Computed values

orthorhombic ZrAu2In (Pmmm); PBEsol (remark: without LO-TO splitting); ω_max(Γ) 175 cm-1
Cu2O (Pn-3m), -1.5% uniaxial strain along [110]; PBEsol; calculated smallest valence-to-conduction band gap at the same k-point 0.536 eV; vs lab value: unstrained Cu2O (cuprite, Pn-3m): band gap 2.1 eV
SrCaSn2O6 (Imm2); HSE06; calculated band gap E_g 3.75 eV
monoclinic Ba2Ca2SiGeSe8 (Pm); MACE-MPA-0 (machine-learned potential) (remark: without LO-TO splitting); ω_max(Γ) 431 cm-1
cubic ScRhNiCu (F-43m); r2SCAN; calculated band gap E_g 0.00 eV
tetragonal SiS2 (I-42d); r2SCAN (remark: without LO-TO splitting); ω_max(Γ) 546 cm-1; vs lab value: SiS2 (bulk chain structure of edge-sharing tetrahedra, Ibam): highest zone-centre phonon 630 cm⁻¹ (Raman)
InGaAl2N4 (R-3m); PBEsol on HSE06 bands + SOC; hole mobility in the ab plane at 300 K 37.01 cm² V⁻¹ s⁻¹; 300 K hole mobility along the crystallographic c axis 86.80 cm² V⁻¹ s⁻¹; average hole mobility in the strained plane at 300 K 37.01 cm² V⁻¹ s⁻¹; hole mobility μ_⊥ at 300 K (perpendicular to the strain plane) 86.80 cm² V⁻¹ s⁻¹
orthorhombic Hg4CdSe4Te (Imm2), keeping the Hg4ZnSe4Te lattice; HSEsol; calculated band gap E_g 0.00 eV
Y2Zr2ZnCd3 (I4mm); PET-MAD-S 1.6 (machine-learned potential); V/N 22.9 Å³ per atom
orthorhombic In2Al3As3Bi2 (Imm2); r2SCAN; ΔE_f -0.27 eV atom⁻¹
orthorhombic IrB2 (Pmmn); MS-B86bl; ΔE_f -0.06 eV atom⁻¹
monoclinic Na4SiCN4 (C2/m); PET-MAD-S 1.6 (machine-learned potential) (remark: without LO-TO splitting); ω_max(Γ) 1974 cm-1
trigonal InSnSb (P3m1), uniaxial strain ε = +1.5% along [0001]; LDA; density of states within about 0.2 eV of the Fermi energy 0.389 states/eV per atom; Fermi velocity averaged over the Fermi surface 9.246 10⁵ m/s; longitudinal stress in uniaxial tension (+) or compression (−) 0.383 GPa
Nb2AsP (Imm2); PBEsol; lowest q = 0 optical phonon frequency ν_opt (minus sign if imaginary) 159.7 cm-1
cubic HfTiMn4 (F-43m); mBEEF (remark: doubtful); ΔE_f 0.01 eV atom⁻¹
MgHfGeO5 (Cmc21); MACE-MPA-0 (machine-learned potential); transverse sound velocity v_t of the polycrystalline aggregate 3.231 km/s; Debye temperature derived from elastic moduli 464.6 K
rhombohedral Tl2CdPbBr6 (R3), keeping the Tl2SrPbBr6 lattice; DD-PBE0; calculated smallest valence-to-conduction band gap at the same k-point 4.026 eV
monoclinic K2PbSSe (P21/m); PET-OMAD-S (machine-learned potential); ΔE_f -0.89 eV atom⁻¹
rhombohedral Sn2Si3C4Ge (R3m), pressure: 3 GPa; PBEsol (remark: without LO-TO splitting); ω_max(Γ) 828 cm-1
HgO2 (Pa-3); BEEF-vdW; density of states within about 0.4 eV of the Fermi energy 0.357 states/eV per atom
tetragonal HfPtCuSi2 (I-4m2); r2SCAN; theoretical density 10.98 g/cm³; nearest-neighbor distance averaged over all atoms 2.443 Å; a-axis length 3.816 Å; c-axis lattice parameter 10.25 Å; Pt-site bond length averaged over the 8 nearest neighbours 2.542 Å
tetragonal Pt4Pd6LiCu (I4/mmm); PBEsol; bulk modulus K 196 GPa
cubic CdHfF6 (Fm-3m); PBEsol; ΔE_f -3.21 eV atom⁻¹
cubic Ca4Ni (Pm-3m); WC; density of states within about 0.2 eV of the Fermi energy 0.701 states/eV per atom